Calculated properties

formula  space group  case  experimental value  theory  remark  result
LaY2Ni4Zn2  C2/m  (010) surface, 6.2 Å film  -  r²SCAN  -  work function 3.40 eV
Cd4S3Se  C2/m  Br substituting for S (site 2 of 2), 1 in 12  -  AM05  doubtful: it includes the strain energy of another functional's geometry  substitution energy -0.47 eV
calcium tin bromide (CaSnBr4)  C2/m  neutral V(Ca), periodic cell with 36 atoms  -  r²SCAN0  doubtful  theoretical widest gap near the Fermi level 1.937 eV
ZrTiCu  P4/nmm  (100) surface, 6.1 Å film  -  r²SCAN+rVV10  -  surface energy 2.33 J/m2
B4N3P  Amm2  neutral V(P), pure-element reservoirs, 64-atom supercell  -  rMS-RPBEl  doubtful: it includes the strain energy of another functional's geometry  defect formation energy 0.72 eV
rhodium platinum zinc oxide (RhPt2ZnO6)  Cmmm  Pd(Pt), 1/6 substitution  -  r²SCAN  -  density of states within about 0.4 eV of the Fermi level 0.190 states/eV per atom; spin polarisation near the Fermi level -44.60 %
ReOF2  C2/m  isolated sheet, thickness of 2 layers  -  r²SCAN+rVV10  -  mean distance to the nearest neighbour 1.879 Å; height between the outermost atoms 9.965 Å; mean spacing of the layers 5.408 Å
Ti4RuAlN2  P-6m2  Sb substituting for Ru, 1 in 4  -  GGA-PBEsol  doubtful  substitution energy -0.48 eV
barium gold gallium silicide (BaAu2GaSi)  Cmme  Ag(Au) (4-fold site), 1/12 substitution  -  HSE  -  density of states within about 0.4 eV of the Fermi level 0.410 states/eV per atom
Cr2In4SeS7  Cm  -  -  GGA-PBEsol  -  density of states within about 0.4 eV of the Fermi level 0.318 states/eV per atom; spin polarisation near the Fermi level -6.55 %; largest spin moment on one atom 2.807 μB; energy of mixing from CrIn2Se4 and CrIn2S4 in the Imma structure 1.251 meV/atom
cesium rubidium osmium oxide (CsRbOsO4)  I-4  -  -  LDA  doubtful: it includes the strain energy of another functional's geometry  energy of formation -1.52 eV/atom
Ti2MoAl intermetallic  P4/mmm  (110) surface, 9.1 Å thick  -  GGA-PBEsol  -  work function 4.63 eV
barium arsenide (Ba2As)  I4/mmm  Pb(As), 1/10 substitution  -  HSE  -  substitution energy 1.19 eV
ZnCo11Al6Si12  P31m  -  -  GGA-PBEsol  -  density of states within about 0.4 eV of the Fermi level 0.253 states/eV per atom
strontium silver fluoride (SrAg6F8)  R-3  S(F) (7-fold site), 1/16 substitution  -  GGA-PBEsol  -  net spin moment of the cell 0.986 μB; largest spin moment on one atom 0.141 μB
Ca2Cu2Sn intermetallic  C2/c  (100) surface, 14.1 Å thick  -  r²SCAN  -  surface energy 0.91 J/m2
Al5GaN5P  R3  -  -  GGA-PBEsol  -  onset of strong absorption (10 per μm) 3.722 eV; reflectance at 589 nm 20.56 %; refractive index at 589 nm 2.659; extinction coefficient at 589 nm 0.001; refractive index at 193 nm 2.849; extinction coefficient at 193 nm 1.869
Cs2Pd3S4  Fmmm  -  -  r²SCAN  -  theoretical band gap 1.54 eV
sodium manganese tin selenide (Na2MnSnSe4)  I-4  Cr(Mn), 1/4 substitution  -  PBEsol+DMFT  -  largest lasting moment of a d shell in the paramagnet 4.805 μB; largest instantaneous moment of a d shell 4.825 μB
cubic perovskite BaFeO3  -  -  a = 3.97 Å (cubic perovskite, powder)  r²SCAN  -  lattice constant a 3.938 Å
RbHSeO4  P1  -  -  DD-PBE0  -  theoretical widest gap near the Fermi level 8.845 eV; theoretical gap between filled and empty levels 8.845 eV
RuB2  -  (110) film, about 7 Å thick, with P for the outermost B  -  vdW-DF-C09  -  density of states within about 0.2 eV of the Fermi level 0.462 states/eV per atom
Pd2AgGa intermetallic  P4/mmm  (110) surface, 6.2 Å thick  -  mBEEF  doubtful: it includes the strain energy of another functional's geometry  surface energy 1.01 J/m2
Sr2Cu4AlGe3  P-4m2  neutral Cu vacancy (site 2 of 3), 30-atom cell  -  optPBE-vdW  -  density of states within about 0.4 eV of the Fermi level 0.453 states/eV per atom